C24H20O4 (P21/c): theory against experiment

### Volume
| source | value | notes |
|---|---|---|
| lab | 9.59 Å³/atom | 270 K, diffraction |
| r2SCAN+D4 | 9.111 Å³/atom | calculated |
| rVV10 | 9.05 Å³/atom | calculated |
| r2SCAN+D3(BJ) | 9.04 Å³/atom | calculated |